{"formula": "trigonal Tl2SnF6", "sg": "P-3m1", "xc": "r²SCAN", "net magnetization [μ_B/atom]": 0.00}
{"formula": "tetragonal Pb4ZnF10", "sg": "I4/mmm", "xc": "r²SCAN", "computed minimum vertical gap between the valence and conduction bands [eV]": 4.57}
{"formula": "tetragonal YPt2Si2", "sg": "P4/nmm", "xc": "r²SCAN", "average volume per atom [Å3/atom]": 17.1}
{"formula": "HfO2: polar orthorhombic HfO2 with 4 C and 1 N added, and 3 O removed, in charge state +1, structure 6e3ebc", "xc": "Our DFT code (PBEsol)", "net change in energy since the start [eV]": -6.20}
{"formula": "Si: the Si(001) surface with 1 Al and 3 H added, structure dc3948", "xc": "Our DFT code (PBEsol)", "net change in energy since the start [eV]": 0.05}
{"formula": "Pd2Ga", "sg": "Pnma", "observed": "volume 14.43 Å³/atom (295 K, diffraction)", "xc": "r²SCAN", "average volume per atom [Å3/atom]": 14.6}
{"formula": "rhombohedral ScZrBBr2", "sg": "R3m", "xc": "rev-vdW-DF2", "net magnetization [μ_B/atom]": 0.00}
{"formula": "monoclinic PbYF7", "sg": "P21", "xc": "r²SCAN", "crystal density [g/cm^3]": 5.10, "E_compound − E_competing phases [meV per atom]": 5, "cohesive energy [eV atom⁻¹]": 4.60}
{"formula": "ilmenite-type TiSnO3", "sg": "R-3", "xc": "r²SCAN", "crystal density [g/cm^3]": 4.43, "E_compound − E_competing phases [meV per atom]": 11, "cohesive energy [eV atom⁻¹]": 5.84}
{"formula": "WS2 with 5% MoS2, doped with 10^20.6 cm⁻³ Nb, grown at 1100 °C with anion share 0.87", "xc": "VASP (PBEsol with hybrid band edges)", "remark": "in holes, at the solubility limit", "log10 of the maximum achievable doping in cm⁻³": 20.55}
{"formula": "sample of SnS with 10^20.4 Na and 10^20.5 Sb dopant atoms per cubic centimeter that was grown at 700 °C (anion share 1, hydrogen pressure 10^−2.5 bar) before annealing at 275 °C", "xc": "VASP (PBEsol with hybrid band edges)", "remark": "hydrogen from H2 or its compound with the anion, whichever gives it the lower chemical potential", "common logarithm of the number of holes per cubic centimeter": 19.81, "acceptor depth [eV]": 0.00140, "common logarithm of the solubility per cubic centimeter": 20.78, "dopant chemical potential relative to saturation [eV]": -0.0961}
{"formula": "Au deposited on strained Pd(100) (ε = −2%) at 370 K with a flux of 0.3 ML/s", "xc": "VASP (PBE)", "terrace diffusion barrier Ed [eV]": 0.552, "total barrier for downward step crossing [eV]": 0.488, "log10 island density (cm^-2)": 12.38, "relative exposed seed area (1 ML deposited) [%]": 1.70, "atoms exchanged into the seed [%]": 0.0}
{"formula": "MgO: MgO with 1 C and 2 O added, and 2 Mg removed, in charge state −2, structure 45e8af", "xc": "Our DFT code (PBEsol)", "net change in energy since the start [eV]": -3.24}
{"formula": "hexagonal BaAgGe(10-12)", "sg": "P63/mmc", "xc": "GGA-PBE", "work function [eV]": 3.32}
{"formula": "cubic CaScRh2(110)", "sg": "Fm-3m", "xc": "r²SCAN", "surface energy [J m-2]": 1.28}
{"formula": "GaAs:Be ([Be] = 10^18.1 cm⁻³, growth temperature 900 °C, anion share 0.5)", "xc": "VASP (PBEsol)", "remark": "in holes, at the solubility limit", "log10 of the maximum achievable doping in cm⁻³": 20.77}
{"formula": "rhombohedral ZrBr", "sg": "R-3m", "xc": "optB86b-vdW", "crystal density [g/cm^3]": 5.70, "E_compound − E_competing phases [meV per atom]": -22, "total density of states (TDOS) at EF [per eV per atom]": 0.18}
{"formula": "hexagonal HgAlP3O9", "sg": "P-6c2", "xc": "r²SCAN", "crystal density [g/cm^3]": 4.17, "E_compound − E_competing phases [meV per atom]": 93, "cohesive energy [eV atom⁻¹]": 5.12}
{"formula": "C15b ZrCu5(110)", "xc": "r2SCAN+rVV10", "surface energy [J m-2]": 2.18}
{"formula": "PbAl2S4", "sg": "I422", "observed": "PbAl2S4 (tetragonal): density 4.17 g/cm³ (directly measured, not X-ray)", "xc": "GGA-PBEsol", "crystal density [g/cm^3]": 4.12}
{"formula": "trigonal Ni2GaBi2", "sg": "P-3m1", "xc": "r²SCAN", "net magnetization [μ_B/atom]": 0.00}
{"formula": "delafossite CuAlO2", "sg": "R-3m", "xc": "HSE", "computed electronic band gap [eV]": 3.49}
{"formula": "trigonal La2GeI2", "sg": "P3m1", "xc": "r2SCAN+rVV10", "crystal density [g/cm^3]": 5.37, "cohesive energy [eV atom⁻¹]": 4.52}
{"formula": "rhombohedral Cs2Cl", "sg": "R-3m", "xc": "vdW-DF-cx", "E_f [eV atom⁻¹]": -1.38}
{"formula": "solid solution of 40 mol% AlSb in GaSb, Be-doped at a level of 10^18.85 cm⁻³, grown under hydrogen (10^−3 bar, 700 °C, anion share 0.85) and thermally annealed at 350 °C", "xc": "HSE (33% exact exchange) defect energies in mass action", "common logarithm of the number of holes per cubic centimeter": 18.85, "log10 of the compensating charge density in cm⁻³": 15.7, "common logarithm of the solubility per cubic centimeter": 19.97, "dopant chemical potential relative to saturation [eV]": -0.471}
{"formula": "monoclinic HfZr2(001)", "sg": "Cm", "case": "alternative termination", "xc": "r²SCAN", "surface energy [J m-2]": 1.90}
{"formula": "4H-SiC, doped with 10^18.5 cm⁻³ Al, grown at 1700 °C with anion share 1", "xc": "HSE06 defect energies in mass action", "common logarithm of the number of holes per cubic centimeter": 17.41, "log10 of the compensating charge density in cm⁻³": 13.06, "dopant chemical potential relative to saturation [eV]": -0.844}
{"formula": "rhombohedral Ac2PbSb", "sg": "R-3m", "xc": "r²SCAN", "net magnetization [μ_B/atom]": 0.00}
{"formula": "YCuTe2", "sg": "P3m1", "xc": "HSE", "computed minimum vertical gap between the valence and conduction bands [eV]": 2.12}
{"formula": "monoclinic Na2Zn2O3", "sg": "P21/c", "xc": "r²SCAN", "net magnetization [μ_B/atom]": 0.00}
{"formula": "1T-ZrTe2", "sg": "P-3m1", "xc": "r²SCAN", "net magnetization [μ_B/atom]": 0.00}
{"formula": "hexagonal Sm6PdCd2", "sg": "P-62m", "xc": "r²SCAN", "crystal density [g/cm^3]": 7.83, "total density of states (TDOS) at EF [per eV per atom]": 0.809}